Simulation summary

| compound | symmetry | case | method | remark | result |
|---|---|---|---|---|---|
| Co$_{2}$NbTe$_{2}$ | Pnma, no. 62 | - | r2SCAN+rVV10 | - | exfoliation energy 23.47 meV/Å² |
| Mg2CdSe3 | Cc | - | a hybrid's calculation of manganese's light (HSE06 ΔSCF on r2SCAN+U's structure, scaled to measurement) | - | energy of Mn²⁺'s emission 2.229 eV |
| CaGe$_{2}$O$_{5}$ | P$\bar{1}$, no. 2 | - | an optimally tuned hybrid (PBE-based) | - | tuned share of exact exchange at short range 27.7 %; spread of the Wannier function that it's tuned on 0.88 Å² |
| AuIn15Se16S8 | Cm | - | r2SCAN+rVV10 | - | formation energy -0.54 eV/atom |
| HgBiAs | P3m1, no. 156 | - | r2SCAN+rVV10 | - | bulk modulus 29 GPa |
| MgCr$_{2}$F$_{12}$ | R$\bar{3}$, no. 148 | - | HSE06 | - | theoretical band gap 2.65 eV |
| KNbN$_{2}$ | Pbca, no. 61 | - | r²SCAN | - | shear modulus 30 GPa; Young's modulus 77 GPa |
| ScMnGe | P$\bar{6}$2m, no. 189 | - | r²SCAN | - | shear modulus 65 GPa; Young's modulus 158 GPa |
| InGa$_{7}$Sb$_{8}$ | F$\bar{4}$3m, no. 216 | - | r2SCAN+rVV10 | - | bulk modulus 54 GPa |
| InWO4 | P2/c | - | r²SCAN | - | volume 13.6 Å³/atom |
| Fe3B2 | P4/mbm | (111) surface | r²SCAN | - | surface energy 2.89 J/m2 |
| cubic nickel diphosphide | Pa$\bar{3}$, no. 205 | $\mathrm{Cl_{i}}$ | r²SCAN | with one P atom pushed out of its site | volume that one added Cl atom takes up 26.2 Å³ |